Computed values

Calculations on Pt2USi2 [P4/nmm] with PBEsol+SOC yield a net spin moment of 0.32 μB/atom.
Calculations on AlVO3 [P6_3/mmc] (spins 90° spiral) with DFT-PBEsol yield a net spin moment of 0.00 μB/atom.
Calculations on IrRb4O4 [C2/m] with mBEEF yield a net spin moment of 0.33 μB/atom.
Calculations on Fe4ReTi [F-43m] with WC yield a net spin moment of 1.06 μB/atom.
With r²SCAN+SOC, we obtain for C12H11Cl3CoN6 [P-1] (at 2 GPa) a net spin moment of 0.09 μB/atom.
Calculations on trimanganese dinitride (Mn3N2) [I4/mmm] with DFT-PBEsol (remark: not the ground state) yield a net spin moment of 1.30 μB/atom.
Calculations on AlMnNb [P6_3/mmc] with DFT-PBEsol yield a net spin moment of 0.67 μB/atom.
With DFT-r2SCAN, we obtain for HfTi2PbO6 [Fm-3m] (at 8 GPa) (remark: doubtful) a net spin moment of 0.16 μB/atom.
With AM05, we obtain for Mn2Zn3Al3 [Pmmm] a net spin moment of 0.62 μB/atom.
With rVV10, we obtain for SnReS2Se2 [P-3m1] a net spin moment of 0.15 μB/atom.
Calculations on CoFeMg6C8 [P-1] with DFT-HSE06 yield a net spin moment of 0.19 μB/atom.
Calculations on WVS3Se [P3m1] (at 8 GPa) with r²SCAN+D3(BJ) yield a net spin moment of 0.14 μB/atom.
With DFT-HSE06, we obtain for Cu2Cr3NbS8 [R-3m] a net spin moment of 0.64 μB/atom.
Calculations on CrCu4Te3Se [Cm] with DFT-r2SCAN yield a net spin moment of 0.25 μB/atom.
Calculations on Ni3Pt2 [I4/mmm] (on the lattice of Pt2Ag3) with DFT-r2SCAN yield a net spin moment of 0.73 μB/atom.
Calculations on SnZrMo2S8 [Amm2] with HSE06+D3(BJ) yield a net spin moment of 0.06 μB/atom.
With HSEsol, we obtain for HfCrF6 [I4/mmm] (spins alternating (110) planes) a net spin moment of 0.00 μB/atom.
With WC, we obtain for B20 chromium monogermanide [P2_13] a net spin moment of 0.37 μB/atom.
With MS2, we obtain for Rb2FeO4 [Cmcm] (spins alternating (001) planes) a net spin moment of 0.00 μB/atom.
With DFT-PBEsol, we obtain for RhCo6Pt [P4/mmm] (-4.5% biaxial strain in the (100) plane, other dimensions held) a net spin moment of 1.21 μB/atom.
Calculations on Mn6GaGe [P4/mmm] (+2% biaxial strain in the (100) plane) with r²SCAN+rVV10 yield a net spin moment of 0.46 μB/atom.
Calculations on BaScCoO6 [P312] (on the lattice of BaScIrO6) with DFT-r2SCAN yield a net spin moment of 0.44 μB/atom.
With DFT-PBEsol, we obtain for BiNiF5 [C2/c] (spins up-up-down-down) a net spin moment of 0.00 μB/atom.
With DFT-r2SCAN, we obtain for Co4IrZr [F-43m] (+0.5% uniaxial strain along [001]) a net spin moment of 1.20 μB/atom.
As measured, unstrained Fe0.6Ni0.4 (alloy, Fm-3m) has a saturation moment per atom of 1.78 μB (magnetisation). With rSCAN, we obtain for Fe3Ni2 [P-3m1] (on the lattice of Al3Ni2) a net spin moment of 2.13 μB/atom.
With OFR2, we obtain for FeCo3Zn4 [P4/mmm] (on the lattice of FeCo3Al4) a net spin moment of 0.45 μB/atom.
With DFT-r2SCAN, we obtain for Sn2Cr3Se8 [C2/m] a net spin moment of 0.64 μB/atom.
Calculations on PtCu4Co2Mn [Fmm2] with DFT-r2SCAN yield a net spin moment of 1.00 μB/atom.
Calculations on ZnCuCoTi [F-43m] with DFT-r2SCAN yield a net spin moment of 0.39 μB/atom.
In the lab, Fe3O4 (inverse spinel (magnetite), Fd-3m) at ambient pressure shows a saturation moment per atom of 0.581 μB (0 K). With DFT-r2SCAN, we obtain for triiron tetraoxide (Fe3O4) [Cmcm] (at 5 GPa) (remark: not the ground state) a net spin moment of 2.00 μB/atom.
When LaMn7O12 (C2/m) is measured, the net moment is 0.2 μB/atom (a remanent moment, at a low temperature, by magnetisation measurements, on a polycrystal). Calculations on LaMn7O12 [Im-3] (at 6 GPa) with DFT-r2SCAN yield a net spin moment of 1.40 μB/atom.
Calculations on Ru2CaSrO6 [P4/mmm] (on the lattice of SrCaSn2O6) with DFT-HSE06 yield a net spin moment of 0.44 μB/atom.